{"formula": "ScNbC2", "sg": "R-3m", "xc": "DFT-PBE", "density of states at the Fermi energy [states/eV per atom]": 0.157, "Fermi-surface average of vF [10⁵ m/s]": 5.560}
{"formula": "tetragonal AgNNa2", "sg": "P4/mmm", "xc": "PBE+D3(BJ)", "density of states at the Fermi energy [states/eV per atom]": 0.244, "Fermi-surface average of vF [10⁵ m/s]": 2.281}
{"formula": "hexagonal Cu2GaInPd2", "sg": "P-6m2", "case": "lattice fixed to that of Ni2Cu2InGa", "xc": "DFT (LDA)", "density of states at the Fermi energy [states/eV per atom]": 0.318}
{"formula": "monoclinic ordered NiGe0.5Si0.5", "sg": "P2_1/m", "case": "at p = 8 GPa", "xc": "DFT (r2SCAN)", "density of states at the Fermi energy [states/eV per atom]": 0.234}
{"formula": "monoclinic Bi7Br3", "sg": "C2/m", "case": "at p = 3 GPa", "xc": "DFT-PBEsol", "remark": "doubtful", "density of states at the Fermi energy [states/eV per atom]": 0.517}
{"formula": "In2Ga2N3As", "sg": "Cm", "xc": "DFT-PBE", "density of states at the Fermi energy [states/eV per atom]": 0.120}
{"formula": "hexagonal C2SiTa", "sg": "P6_3mc", "xc": "DFT-PBEsol", "density of states at the Fermi energy [states/eV per atom]": 0.365}
{"formula": "hexagonal diamond Sn", "xc": "DFT (LDA)", "density of states at the Fermi energy [states/eV per atom]": 0.023}
{"formula": "orthorhombic Al2GaPtRu2", "sg": "Cmmm", "case": "at p = 5 GPa", "xc": "PBE+SOC", "density of states at the Fermi energy [states/eV per atom]": 0.214}
{"formula": "tetragonal O6Pb2RuTi", "sg": "I4/m", "xc": "DFT-PBE", "remark": "doubtful", "density of states at the Fermi energy [states/eV per atom]": 0.261}
{"formula": "orthorhombic Si2TiV", "sg": "Cmmm", "xc": "LAK", "density of states at the Fermi energy [states/eV per atom]": 0.582, "Fermi-surface average of vF [10⁵ m/s]": 3.880}
{"formula": "orthorhombic VW", "sg": "Cmmm", "case": "(001) plane strained biaxially by -1%", "xc": "revPBE", "density of states at the Fermi energy [states/eV per atom]": 0.982, "Fermi-surface average of vF [10⁵ m/s]": 4.620, "E_strain [meV per atom]": 3.364, "⟨σ∥⟩ (tension positive) [GPa]": -3.641}
{"formula": "cubic ordered Sn0.5Ge0.5", "sg": "F-43m", "xc": "WC", "density of states at the Fermi energy [states/eV per atom]": 0.040, "arithmetic mean of the Voigt and Reuss shear moduli [GPa]": 30.73, "Young's modulus (Voigt–Reuss–Hill average) [GPa]": 77.26, "second-order elastic constant C11 [GPa]": 82.32, "second-order elastic constant C12 [GPa]": 38.33, "second-order elastic constant C44 [GPa]": 38.45}
{"formula": "monoclinic ordered Hf0.5Ti0.5Si", "sg": "P2_1/m", "xc": "DFT-PBEsol", "density of states at the Fermi energy [states/eV per atom]": 0.238}
{"formula": "hexagonal ordered Hf0.5Zr0.5N", "sg": "P-6m2", "xc": "rSCAN", "remark": "doubtful", "density of states at the Fermi energy [states/eV per atom]": 0.281, "Fermi-surface average of vF [10⁵ m/s]": 4.607}
{"formula": "RhCuAl", "sg": "P3m1", "xc": "DFT (r2SCAN)", "density of states at the Fermi energy [states/eV per atom]": 0.418, "Fermi-surface average of vF [10⁵ m/s]": 5.935}
{"formula": "orthorhombic TaTi", "sg": "Cmmm", "case": "(010) plane strained biaxially by -0.5%", "xc": "DFT-PBEsol", "density of states at the Fermi energy [states/eV per atom]": 1.790, "Fermi-surface average of vF [10⁵ m/s]": 3.552, "E_strain [meV per atom]": 0.546, "⟨σ∥⟩ (tension positive) [GPa]": -0.894}
{"formula": "trigonal NiSn2Zn", "sg": "P-3m1", "case": "(0001) plane strained biaxially by -1%", "xc": "DFT (r2SCAN)", "density of states at the Fermi energy [states/eV per atom]": 0.377, "Fermi-surface average of vF [10⁵ m/s]": 9.175, "E_strain [meV per atom]": 2.164, "⟨σ∥⟩ (tension positive) [GPa]": -1.839}
{"formula": "hexagonal AsGa", "sg": "P6_3/mmc", "xc": "DFT (LDA)", "density of states at the Fermi energy [states/eV per atom]": 0.389, "Fermi-surface average of vF [10⁵ m/s]": 8.764, "energy relative to zinc blende [meV per atom]": 305.5}
{"formula": "rock-salt CV", "xc": "DFT-PBE", "density of states at the Fermi energy [states/eV per atom]": 0.577, "Fermi-surface average of vF [10⁵ m/s]": 4.610}
{"formula": "fcc Ni", "lab value": "ordered moment 0.62 μB (for Ni, neutron scattering)", "xc": "DFT (LDA)", "density of states at the Fermi energy [states/eV per atom]": 1.762, "Fermi-surface average of vF [10⁵ m/s]": 2.825, "electron spin polarization in an energy window around EF [%]": -80.62, "largest local spin magnetic moment μ_spin [μB]": 0.593}
{"formula": "Ga2Se2Te", "case": "freestanding sheet, lattice fixed to that of Sb2Se2Te", "xc": "DFT-PBE", "density of states at the Fermi energy [states/eV per atom]": 0.573}
{"formula": "rhombohedral CGeSi2", "sg": "R3m", "xc": "revPBE", "density of states at the Fermi energy [states/eV per atom]": 0.215, "Fermi-surface average of vF [10⁵ m/s]": 7.196}
{"formula": "tetragonal Ag4NiPdSn2", "sg": "P-4m2", "case": "+1.5% [001]/[110] shear strain", "xc": "DFT-PBEsol", "remark": "doubtful", "density of states at the Fermi energy [states/eV per atom]": 0.428}